Simulation summary

* K$_{3}$VS$_{2}$Se$_{2}$ in Cmm2, #35: DFT-r2SCAN density ρ 1.368 g/cc, mean nearest-neighbour distance 2.552 Å, lattice parameter a 10.71 Å, b 11.34 Å, unit cell dimension c 7.801 Å, ⟨d$_{NN}$⟩ (K site, 4-fold coordination) 3.186 Å
* Zr$_{4}$Ni$_{4}$AlGaSb$_{2}$ in I$\bar{4}$, #82: RS-DDH computed VBM–CBM gap 0.66 eV
* Ti2Sn in P63/mmc, at 8 GPa: DFT-PBEsol (remark: without LO-TO splitting) ω$_{max}$(Γ) 314 cm-1
* iron tetraboride (FeB$_{4}$) in Immm, #71: DFT-r2SCAN average volume per atom 7.2 Å3/atom; vs experimental value: FeB4 (Pnnm): volume = 7.28 Å³/atom (diffraction)
* wurtzite cadmium selenide in P6$_{3}$mc, #186: TPSSh computed VBM–CBM gap 1.40 eV; vs experimental value: band gap = 1.73 eV (wurtzite, at Γ)
* CaSc$_{2}$SnO$_{6}$ in R3, #146: DFT-r2SCAN hole effective mass m$_{h}$* harmonically averaged over directions 2.681 m_0, Hill-averaged shear modulus G$_{H}$ 74.78 GPa, Young's modulus (Voigt–Reuss–Hill average) 194.6 GPa, elastic tensor component C$_{11}$ 289.0 GPa, elastic tensor component C$_{12}$ 138.1 GPa
* ZnSc$_{4}$As$_{4}$S in R3m, #160: DFT (LDA) hole effective mass m$_{h}$* harmonically averaged over directions 2.032 m_0
* GaPOSeS$_{2}$ in P1, #1: DFT (LDA) ΔH$_{mix}$ relative to GaPOS$_{3}$ (P1) and GaPOSe$_{3}$ (P1) 0.392 meV atom⁻¹
* K$_{2}$PbBr$_{4}$ in C2/m, #12: DFT-PBEsol enthalpy of formation -1.50 eV atom⁻¹
* ZrPtNiZn in I$\bar{4}$m2, #119: DFT-PBEsol enthalpy of formation -0.62 eV atom⁻¹
* Y$_{3}$GaN in Pm$\bar{3}$m, #221, uniaxial strain ∥ [001]: +1.6%: DFT-HSE06 mean density of states in a window of roughly ±0.2 eV centred on E$_{F}$ 0.338 states/eV per atom, E(ε) − E(0) 2.996 meV atom⁻¹, uniaxial stress (tension positive) 2.788 GPa
* K$_{2}$PbSTe in P2$_{1}$/m, #11: DFT-PBEsol total (electronic + ionic) dielectric constant 10.1
* zinc-blende magnesium selenide in F$\bar{4}$3m, #216, +2.4% (111) biaxial strain: MACE-MPA-0 (machine-learned potential) E(ε) − E(0) 8.715 meV atom⁻¹, mean in-plane stress σ$_{∥}$ (positive = tensile) 2.086 GPa
* SnZr$_{3}$SeTe$_{7}$ in Pm, #6: r²SCAN+D3(BJ) mean density of states in a window of roughly ±0.4 eV centred on E$_{F}$ 0.253 states/eV per atom
* MgSc$_{2}$GeO$_{6}$ in P$\bar{3}$m1, #164, +0.8% (0001) biaxial strain: DFT-r2SCAN lattice parameter a 3.236 Å, unit cell dimension c 13.15 Å, density ρ 3.940 g/cc, mean nearest-neighbour distance 1.975 Å, minimum first-shell distance around O 1.887 Å, maximum first-shell O–neighbour separation r$_{max}$ 2.040 Å
* CaRuCdH$_{6}$ in Cm, #8: rev-vdW-DF2 computed smallest direct gap 2.719 eV